First-principles data

GFN1-xTB (tight binding) gives ordered Mo0.5W0.5Se2 (#164) (-1.2% uniaxial strain along [11-20]) an average volume per atom of 19.2 Å³ per atom.

GGA-PBEsol gives Hf2TiVN4 (Cmmm) (+2% biaxial strain in the (001) plane) an average volume per atom of 10.6 Å³ per atom.

CHGNet 0.3.0 (machine-learned potential) predicts that K2Br3 (#167) (at 6 GPa) (remark: doubtful: it relaxed to a cell whose proportions differ from the given one's by over 8%) has an average volume per atom of 28.6 Å³ per atom.

GGA-PBEsol gives ordered Sc0.6In0.2Al0.2N (#107) (+3% biaxial strain in the (110) plane) an average volume per atom of 11.5 Å³ per atom.

r2SCAN meta-GGA gives Ti3Nb2VN6 (Amm2) (-1.5% biaxial strain in the (001) plane) an average volume per atom of 9.5 Å³ per atom.

GGA-PBE predicts that Ti4Mo4C5 (#8) (-1% biaxial strain in the (010) plane) has an average volume per atom of 11.9 Å³ per atom.

PET-OMat-S (machine-learned potential) gives theta-Ni2Si (#194) an average volume per atom of 10.9 Å³ per atom. In the lab, Ni2Si (P63/mmc) shows a volume of 10.22 Å³/atom (diffraction).

PET-MAD-S 1.6 (machine-learned potential) predicts that ordered Ga0.5Al0.5BN2 (#156) (-3% biaxial strain in the (0001) plane) has an average volume per atom of 7.9 Å³ per atom.